* BaO3Pd (space group P63mc), under uniaxial strain of -2.4% in the [11-20] direction: r²SCAN static dielectric constant 14.7
* In2RhY (space group Cmcm), +0.8% (100) biaxial strain: HSE06 computed energy gap 0.00 eV
* A15 InNb3, -1% (110) biaxial strain: r2SCAN+SOC volume 18.7 Å³/atom; vs experimental value: unstrained InNb3 (Pm-3n): volume 18.64 Å³/atom (diffraction)
* stannite copper zinc tin sulphide, under uniaxial strain of -1.5% in the [100] direction: r²SCAN volume 19.7 Å³/atom; vs experimental value: unstrained Cu2ZnSnS4 (I-4): volume 20.02 Å³/atom (293 K, diffraction)
* Ba2GeO6Zr (space group Fm-3m): LDA computed min. direct gap 3.914 eV
* AsBNb2 (space group P63/mmc): PBEsol DOS within ~0.2 eV of E_F 0.296 states/eV per atom, arithmetic mean of the Voigt and Reuss shear moduli 132.1 GPa, Young's modulus E in the Hill approximation 326.2 GPa, c11 323.5 GPa, c12 123.6 GPa, c13 146.8 GPa
* ordered Cs1.5Rb0.5Te (space group P-4m2), -1.5% (001) biaxial strain: PBEsol (remark: without LO-TO splitting) top zone-centre optical mode 82 cm-1
* D0a Cu3Ti, under uniaxial strain of -0.5% in the [100] direction: r²SCAN volume 12.6 Å³/atom
* ordered Mg0.25Hg0.75O (space group P-43m): SCAN DOS within ~0.2 eV of E_F 0.204 states/eV per atom
* Ag3C6LiNa2 (space group R32): PBEsol static dielectric constant 5.4
* D022 niobium trialuminide: LDA volume 15.3 Å³/atom
* I3In2Na (space group Immm): LDA harmonic average of the effective mass of holes over crystal directions 0.378 mₑ, arithmetic mean of the Voigt and Reuss shear moduli 6.21 GPa, Young's modulus E in the Hill approximation 16.95 GPa, ν (Hill average) 0.366, speed of sound (longitudinal, polycrystalline) 2.435 km s⁻¹